Calculated properties

| Formula | Symmetry | System | Method | Remark | Top optical phonon [cm⁻¹] | observed |
|---|---|---|---|---|---|---|
| hexagonal TiMoInC | P63mc | - | hybrid DFT (HSE06) | without LO-TO splitting | 680 | - |
| cubic La6LuScO2 | Fm-3m | biaxial ε∥ = +0.5%, (001) plane | hybrid DFT (HSE06) | without LO-TO splitting | 296 | - |
| rhombohedral RbFeF6 | R-3m | - | DFT-PBEsol | without LO-TO splitting | 667 | - |
| tetragonal Cd2SSe | I41/amd | +1.5% equibiaxial strain in (001), other strain components zero | DFT-PBEsol | without LO-TO splitting | 236 | - |
| SiS2 | P3221 | at 4.5 GPa | hybrid DFT (HSE06) | without LO-TO splitting | 577 | SiS2 (bulk chain structure of edge-sharing tetrahedra, Ibam) at ambient pressure: highest zone-centre phonon = 630 cm⁻¹ (Raman) |
| chalcopyrite silver aluminium sulfide | - | under an applied pressure of 1.5 GPa | DFT (r2SCAN) | without LO-TO splitting | 454 | - |
| tetragonal In2GaP3 | I-4m2 | biaxial ε∥ = -1.5%, (001) plane | DFT-PBEsol | without LO-TO splitting | 350 | - |
| tetragonal Ag2CdSiSe4 | I-42m | +1% uniaxial deformation along [001] | B3LYP+SOC | without LO-TO splitting | 393 | - |
| tetragonal ZnCdHg2Te4 | P-42m | - | DFT (r2SCAN) | without LO-TO splitting | 161 | - |
| tetragonal MgZrNi2 | P4/mmm | - | DFT-PBEsol | without LO-TO splitting | 292 | - |
| monoclinic Rb4TeSeS4 | Cm | - | hybrid DFT (HSE06) | without LO-TO splitting | 387 | - |
| orthorhombic Ga2Al2N3P | Pmm2 | - | DFT-PBEsol | without LO-TO splitting | 664 | - |
| tetragonal SrIrGa3 | I4mm | - | DFT-PBEsol | without LO-TO splitting | 223 | - |
| monoclinic Ti2TaNbCu8 | C2/m | biaxial ε∥ = -1%, (010) plane | PET-OMAD-S (machine-learned potential) | without LO-TO splitting | 303 | - |
| monoclinic Cs2Cd2SPo2 | C2/m | +1% uniaxial deformation along [001] | DFT-PBEsol | without LO-TO splitting | 314 | - |
| orthorhombic HRhS2 | Pmn21 | biaxial ε∥ = -1%, (010) plane | BEEF-vdW | without LO-TO splitting | 2584 | - |
| gamma′-trinickel aluminide | Pm-3m | +3.6% equibiaxial strain in (110), other strain components zero | DFT (r2SCAN) | without LO-TO splitting | 317 | - |
| Ba2CrSbO6 | Fm-3m | +1.5% biaxial strain in the (111) plane | DFT-PBEsol | without LO-TO splitting | 695 | - |
| cubic Zn3Y | Pm-3m | - | DFT (r2SCAN) | without LO-TO splitting | 192 | - |
| LaPd4Cu | Cmmm | - | PET-OMat-S (machine-learned potential) | without LO-TO splitting | 250 | - |
| orthorhombic SnO (tin monoxide) | Pca21 | under an applied pressure of 2 GPa | r²SCAN+rVV10 | without LO-TO splitting | 540 | - |
| Sc2GaP | Cmcm | -1% biaxial strain in the (001) plane | DFT (r2SCAN) | without LO-TO splitting | 381 | - |
| rhombohedral PtFe3 | R-3m | - | DFT (r2SCAN) | without LO-TO splitting | 275 | - |
| InAl3P3As | P3m1 | - | DFT-PBEsol | without LO-TO splitting | 447 | - |